DFT results

hexagonal TaMo₂ [P6₃/mmc]; MACE-MPA-0 (machine-learned potential) (remark: without LO-TO splitting); maximum zone-center phonon frequency (no LO-TO splitting): 223 1/cm
trigonal ZnS [P3m1], biaxially strained by -1.6% in the (112̄0) plane; r2SCAN; electron effective mass: 0.20 mₑ [observed: unstrained ZnS (F-43m): electron mass 0.2 m_e (infrared cyclotron resonance in pulsed fields)]